First-principles data

GGA-PBEsol gives Sr2YTaO6 (strontium yttrium tantalum oxide) (space group P21/c, #14) a formation energy of -3.26 eV/atom.
HSEsol gives Ti2Ag (space group I4/mmm) a formation energy of -0.04 eV/atom. In experiments on it, the formation enthalpy is -6.901 kJ/mol, or -0.02384 eV/atom (powder, direct synthesis calorimetry).